Task: estimate the PET-OMAD-S (machine-learned potential) result for the hafnium molybdenum nitride HfMo₂N₂ in #71.
Answer: bulk modulus 281 GPa

Q: What does PET-MAD-S 1.6 (machine-learned potential) give for intermetallic ScWMo₄ in #12?
A: The lowest optical phonon at the zone centre (negative if imaginary) is 115.1 cm⁻¹.

Task: estimate the LDA result for intermetallic IrCoCu₂Al₆ in #156 (remark: doubtful: it includes the strain energy of another functional's geometry).
Answer: formation energy -0.51 eV/atom

Task: estimate the MS-B86bl result for intermetallic Hf₂TaNbCr₈ in #115.
Answer: density of states within about 0.4 eV of the Fermi level 0.692 states/eV per atom

Q: What does optPBE-vdW give for the lanthanum iridium carbide LaIrC₂ in #76 (remark: doubtful: it includes the strain energy of another functional's geometry)?
A: The formation energy is -0.42 eV/atom.

Q: What does PBEsol give for Ti₃SiB in #63 (remark: doubtful: it relaxed to a cell whose proportions differ from the given one's by over 8%)?
A: The volume is 13.8 Å³/atom.

Task: estimate the PBEsol result for Tl₅Br₄I in #12 (remark: doubtful).
Answer: electron effective mass 0.28 m_e

Q: What does EAM (force field) give for intermetallic FePtPdNi₅ in #123?
A: The lowest optical phonon at the zone centre (negative if imaginary) is 94.28 cm⁻¹.

Task: estimate the B3LYP result for Zn5HgSe3Te3 in P3m1.
Answer: calculated smallest direct gap 1.444 eV

Q: What does PBEsol give for intermetallic Co₂NiPd in #129?
A: The volume is 11.5 Å³/atom.

Task: estimate the LAK result for intermetallic W₂IrPtNi₂ in #99 (lattice fixed to that of W₂CoPtNi₂) (remark: doubtful).
Answer: density of states within about 0.2 eV of the Fermi level 0.890 states/eV per atom

Task: estimate the HSE06 result for intermetallic WIrNi₄ in #216 (-1.5% (001) biaxial strain).
Answer: density of states within about 0.2 eV of the Fermi level 0.375 states/eV per atom

Q: What does r2SCAN+D3(BJ) give for the niobium vanadium iodide NbVI₆ in #162 (-0.75% uniaxial deformation along [112̄0])?
A: The lattice constant c is 6.523 Å, the density is 5.240 g/cm³, the mean distance to the nearest neighbour is 2.799 Å, the shortest distance from Nb to its first shell of neighbours is 2.796 Å, the longest distance from Nb to its first shell of neighbours is 2.799 Å and the mean transverse strain is 0.123 %.

Q: What does r2SCAN give for the chromium carbide Cr₃C₂ in #63?
A: The lattice constant a is 2.812 Å, the lattice constant b is 9.171 Å, the lattice constant c is 6.837 Å, the density is 6.781 g/cm³, the mean distance to the nearest neighbour is 1.952 Å and the shortest distance from Cr to its first shell of neighbours is 1.930 Å.
Experimentally, Cr3C2 (orthorhombic, Pnma) has a density of 6.68 g/cm³ (theoretical density).

Task: estimate the MACE-MPA-0 (machine-learned potential) result for chalcopyrite ZnGeAs2 in I-42d (+2.4% uniaxial strain along [100], other dimensions held).
Answer: energy relative to the unstrained cell 3.627 meV/atom and uniaxial stress, positive in tension 2.023 GPa

Task: estimate the PBEsol result for the ytterbium nickel arsenide YbNi₂As₂ in #139 ((100) biaxial strain, ε_∥ = +2%, ε_⊥ = 0).
Answer: energy relative to the unstrained cell 9.889 meV/atom and mean in-plane stress, positive in tension 4.846 GPa

Task: estimate the MACE-MPA-0 (machine-learned potential) result for the yttrium silver oxide YAgO₃ in #167.
Answer: formation energy -1.74 eV/atom

Q: What does HSE06 give for the lanthanum aluminum carbide LaAlC in #63 (remark: doubtful: it includes the strain energy of another functional's geometry)?
A: The formation energy is -0.30 eV/atom.

Q: What does HSE06+D3 give for CS₂ in #136?
A: The volume is 31.0 Å³/atom.

Task: estimate the rVV10 result for C₄Cl₄S₃ in #2 (at 2 GPa).
Answer: volume 18.4 Å³/atom
As measured, C4Cl4S3 (P-1) at ambient pressure has a volume of 21.18 Å³/atom (180 K, diffraction).

Q: What does HSE06+D3(BJ) give for Sb₄Se₃ in #166 (-3% (0001) biaxial strain)?
A: The energy relative to the unstrained cell is 13.29 meV/atom and the mean in-plane stress, positive in tension is -2.797 GPa.

Q: What does HSE06+BSE give for alpha-cristobalite GeO₂ in #92 (-2% uniaxial deformation along [100])?
A: The binding energy of the lowest direct exciton is 0.978 eV and the refractive index at 589 nm with excitons is 1.752.
Measurements on unstrained GeO2 (amorphous) find a refractive index of 1.6 (glass).

Task: estimate the rVV10 result for PtSeTe in #12.
Answer: calculated band gap 0.00 eV

Q: What does MACE-MPA-0+D3(BJ) (machine-learned potential) give for LiLa₂AuO₂Te₂ in #115 (remark: without LO-TO splitting)?
A: The highest zone-center phonon is 425 cm-1.

Q: What does LDA give for the cadmium aluminum boride CdAl₂B₆ in #191?
A: The volume is 9.1 Å³/atom.

Q: What does r2SCAN give for intermetallic CeIrAl₄Ga₂ in #123 (at 3 GPa)?
A: The change in volume is -2.639 %.

Q: What does PBEsol give for the hafnium zirconium iridium boride HfZrIr₆B in #216 (+1.5% (001) biaxial strain)?
A: The volume is 14.6 Å³/atom.

Task: estimate the r2SCAN result for the barium zinc oxide BaZnO₂ in #152.
Answer: electron effective mass 0.39 m_e

Task: estimate the r2SCAN result for the copper tin telluride Cu₂SnTe₃ in #9 (-3% uniaxial deformation along [001]).
Answer: lattice constant a 7.477 Å, lattice constant b 13.13 Å, lattice constant c 7.290 Å, density 6.132 g/cm³, mean distance to the nearest neighbour 2.596 Å and shortest distance from Te to its first shell of neighbours 2.550 Å
Measurements on unstrained Cu2SnTe3 (cubic, F-43m) find a density of 6.23 g/cm³.

Q: What does r2SCAN give for TeSeO₄ in #46 (-1.5% (100) biaxial strain)?
A: The lattice constant a is 6.754 Å, the lattice constant b is 12.36 Å, the lattice constant c is 4.364 Å, the density is 4.933 g/cm³, the mean distance to the nearest neighbour is 1.776 Å and the shortest distance from Te to its first shell of neighbours is 1.904 Å.
As measured, unstrained TeSeO4 (Cc) has a density of 4.927 g/cm³ (X-ray diffraction).

Task: estimate the WC result for NaGaTe2 in P-4m2.
Answer: onset of strong absorption (10 per μm) 2.255 eV, reflectance at 589 nm 27.95 %, refractive index at 589 nm 3.206, extinction coefficient at 589 nm 0.332, refractive index at 193 nm 1.419 and extinction coefficient at 193 nm 2.127

Task: estimate the LAK result for SbGa₄PAs₄ in #160.
Answer: density of states within about 0.2 eV of the Fermi level 0.297 states/eV per atom